Formula & Symmetry & System & Theory & Result & experiment \\
\hline
In₃GaP₃As & Pm, #6 & -0.75% biaxial strain in the (001) plane & HSE06 & lowest zone-center optical phonon frequency (negative if imaginary) 59.10 cm⁻¹ & - \\
In₂Ga₂S₃Se & Cm, #8 & - & rVV10 & lowest zone-center optical phonon frequency (negative if imaginary) 50.85 cm⁻¹ & - \\
phenacite-type germanium(IV) nitride & - & at 10 GPa & PBEsol & lowest zone-center optical phonon frequency (negative if imaginary) 91.44 cm⁻¹; mean electronic dielectric constant ε∞ 4.996; directionally averaged long-wavelength refractive index 2.235; ne − no 0.029 & Ge3N4 (Fd-3m) at ambient pressure: refractive index = 2.4 (Brillouin scattering combined with laser ultrasonics) \\
SrCaZn₂Cl₈ & I-4, #82 & +5.4% shear strain between [001] and [110] & r2SCAN & lowest zone-center optical phonon frequency (negative if imaginary) 61.50 cm⁻¹; mean electronic dielectric constant ε∞ 3.073; directionally averaged long-wavelength refractive index 1.753 & - \\